Calculated properties

At the DFT (LDA) level, AlRuBi2O6 (space group Fm-3m, #225) (at 2 gigapascals) (remark: doubtful) shows a maximum site-projected spin moment of 0.004 μB. At the DFT (LDA) level, VTiO4 (space group P21/c, #14) (+1% (001) biaxial strain) shows a maximum site-projected spin moment of 0.803 μB, a strain-induced change in total energy of 2.211 meV per atom and a half-trace of the in-plane stress tensor (compression negative) of 4.026 GPa. At the hybrid DFT (HSE06) level, FeBi2ScO6 (space group R3, #146) (remark: not the ground state) shows a maximum site-projected spin moment of 3.983 μB. According to DFT (PBE), triclinic Al11Mn4 has a maximum site-projected spin moment of 0.773 μB. At the PBE+U level, Co6La2Ba4O13 (space group Fmmm, #69) shows a maximum site-projected spin moment of 2.590 μB. According to DFT (r2SCAN), Fe2Bi2K2O7 (space group P-3m1, #164) has a maximum site-projected spin moment of 3.950 μB. At the DFT (r2SCAN) level, TaFePb2O6 (space group Fm-3m, #225) (AFM, alternating (111) planes) shows a maximum site-projected spin moment of 3.948 μB and a total energy with respect to the ferromagnetically initialised solution of -29.84 meV per Fe atom. In experiments on TaFePb2O6 (alloy, R3m), the ordered moment is 3.08 μB (for Fe, 10 K, neutron powder diffraction). According to DFT (PBE), Cr2Br5 (space group C2/c) has a maximum site-projected spin moment of 3.412 μB. According to PBE+U, LuSbV2O8 (space group I-4m2, #119) has a maximum site-projected spin moment of 0.000 μB. According to rSCAN, perovskite TiEuO3 (space group Pm-3m, #221) (+2.4% (110) biaxial strain) has a maximum site-projected spin moment of 6.432 μB. At the DFT (r2SCAN) level, K3BiV2O8 (space group P-3m1) shows a maximum site-projected spin moment of 0.000 μB. At the RPBE level, Mn2SSe (space group C222) (+2.25% shear strain between [001] and [100]) shows a maximum site-projected spin moment of 4.210 μB.